Calculated properties

Q: What does HSE06 give for LiBaP₇ (No. 40)?
A: The theoretical smallest direct band-gap energy Eg,dir is 2.20 eV.

Task: estimate the PBE result for ReB2-type WB2 (P63/mmc) (no spin).
Answer: bulk modulus 311 GPa

Q: What does r2SCAN+U give for Rb3Mo2Cl9 (P-3m1)?
A: The E_form is -1.73 eV atom⁻¹.

Q: What does r²SCAN give for NbGaAl₂ (No. 119)?
A: The theoretical density is 5.76 g/cm³, the atomisation energy per atom is 4.55 eV atom⁻¹ and the DOS(EF) is 0.14 per eV per atom.

Q: What does r²SCAN give for ScAgSn (No. 46)?
A: The E_form is -0.49 eV atom⁻¹.

Q: What does PBE give for CsIrSe₂ (No. 166)?
A: The E_form is -0.57 eV atom⁻¹.

Q: What does HSE06 give for LiOH·2H₂O (No. 40)?
A: The theoretical smallest direct band-gap energy Eg,dir is 6.62 eV.

Task: estimate the r2SCAN+D4 result for BPH2F6 (P21/m).
Answer: E_form -2.23 eV atom⁻¹

Task: estimate the r²SCAN result for KCu₆As₃ (No. 8).
Answer: E_form -0.15 eV atom⁻¹

Task: estimate the PBEsol+DMFT at 600 K, paramagnetic result for Co(OH)₂ (cobalt hydroxide) (No. 43) (double counting: following, kelvin: 600).
Answer: paramagnetic bandgap Eg calculated with DMFT 4.3 eV, maximum persistent local magnetic moment along one axis in the paramagnetic state (DMFT) 2.9 μ_B and highest DMFT-calculated instantaneous local moment along the quantization axis 2.90 μ_B

Task: estimate the r2SCAN+rVV10 result for RbAuAs2 (Cmce).
Answer: bulk modulus 28 GPa

As measured, BiMnO3 (C2/c) has a band gap of 0.9 eV (monoclinic distorted perovskite, powder, soft X-ray emission and absorption).
Q: What does r2SCAN+rVV10 give for monoclinic bismuth manganite (No. 15)?
A: The theoretical bandgap energy is 0.00 eV.

Task: estimate the an optimally tuned hybrid (PBE-based) result for Cs2TlBiF6 (Fm-3m).
Answer: tuned fraction of short-range exact exchange 60.6 % and spread of the WF selected for tuning 2.22 Å²

Q: What does PBEsol give for KMnF₄ (potassium tetrafluoromanganate(III)) (No. 2)?
A: The E_form is -2.56 eV atom⁻¹.

Task: estimate the r2SCAN+rVV10 result for HoTeF (No. 166) (remark: 4f moments left out).
Answer: total magnetic moment per atom 0.00 μB per atom

Task: estimate the r²SCAN result for CuMoSe₂ (No. 8).
Answer: total magnetic moment per atom 0.00 μB per atom

Q: What does r2SCAN+rVV10 give for Rb₂BaPb (No. 225)?
A: The total magnetic moment per atom is 0.00 μB per atom.

In experiments on MgCl2 (R-3m), the band gap is 7.5 eV (estimated from Cl K X-ray emission and absorption spectra) and the density is 2.325 g/cm³ (298 K).
Task: estimate the r2SCANh result for MgCl₂ (magnesium chloride) (No. 162).
Answer: theoretical smallest direct band-gap energy Eg,dir 6.12 eV and theoretical density 2.49 g/cm³

Task: estimate the HSE06 result for LuAlO₃ (LuAP) (No. 63).
Answer: theoretical smallest direct band-gap energy Eg,dir 5.52 eV

Task: estimate the r²SCAN result for Ca3Ag2Si4 (Pbam).
Answer: E_form -0.47 eV atom⁻¹

Task: estimate the PBEsol result for Cs₂SrF₄ (No. 63).
Answer: E_form -3.19 eV atom⁻¹

Task: estimate the r²SCAN result for Mn₅Be₇ (No. 164).
Answer: E_form -0.14 eV atom⁻¹

Q: What does r2SCAN+rVV10 give for AgSc2Se4 (Fd-3m)?
A: The E_form is -1.37 eV atom⁻¹.

Task: estimate the r²SCAN result for Ca3Pd8Sn3 (Pm-3m).
Answer: E_form -0.56 eV atom⁻¹